Sr2Ag2ZrS5(010) [C2/m, monoclinic] (d_slab = 7.7 Å) was studied in HISS, where its theoretical min. direct gap equals 3.356 eV. ZnSnPSb [Cc, monoclinic] was studied in HSE06 hybrid DFT, where its theoretical min. direct gap equals 0.873 eV and its reciprocal of the direction-averaged inverse hole effective mass equals 0.127 m0. RuSnSe(100) [P2_1/c, monoclinic] (d_slab = 11.8 Å) was studied in HSE06 hybrid DFT, where its theoretical min. direct gap equals 0.196 eV. A sheet of HfS2 [R-3m] (2 layers) was studied in HSE06+D3, where its theoretical min. direct gap equals 2.969 eV and its reciprocal of the direction-averaged inverse hole effective mass equals 0.258 m0. ordered InP0.25As0.75(010) [Cm, monoclinic] (d_slab = 6.4 Å) was studied in DFT (PBEsol), where its theoretical min. direct gap equals 0.781 eV. Cs2PtF6(11-20) [P-3m1, trigonal] (d_slab = 9.3 Å) was studied in DFT (PBEsol), where its theoretical min. direct gap equals 2.124 eV. Within WC, β-NaBH4 [P4_2/nmc, tetragonal] is found to have a theoretical min. direct gap of 6.200 eV. GeTe2(110) [I-42d, tetragonal] (d_slab = 12.4 Å) was studied in HSE06 hybrid DFT, where its theoretical min. direct gap equals 0.814 eV. Within HSE06+D3(BJ), a two-dimensional (2D) nanosheet of HfSeTe [C2/m, monoclinic] (1 monolayer) is found to have a theoretical min. direct gap of 0.723 eV. Within DFT-LDA, ordered Mg0.5Cd0.5S(110) [Pmc2_1, orthorhombic] (d_slab = 14.1 Å) is found to have a theoretical min. direct gap of 2.045 eV. NaGeBiTe3 [P3m1] was studied in HISS, where its theoretical min. direct gap equals 1.760 eV. PdSe(101) [P4_2/mmc, tetragonal] (d_slab = 9.5 Å) was studied in r²SCAN+SOC (remark: doubtful: the gap is so narrow that the bands may be crossed or inverted), where its theoretical min. direct gap equals 0.349 eV. The (101) surface of SrYSe2F [P4/nmm] (7.8 Å film) was studied in HSE03, where its theoretical min. direct gap equals 1.985 eV. The (100) surface of In2AlAs3 [C2] (18.9 Å film) was studied in BLYP, where its theoretical min. direct gap equals 0.845 eV. As measured, bulk CdTe (cubic, F-43m) has a band gap of 1.45 eV. The (010) surface of CdTe [Pbca] (18.4 Å film) was studied in WC, where its theoretical min. direct gap equals 1.221 eV. Experiment gives GeO2 (rutile, P42/mnm) a band gap of 4.68 eV (10 K, optical absorption). Within TASK, GeO2 [Pnma, orthorhombic] is found to have a theoretical min. direct gap of 5.025 eV.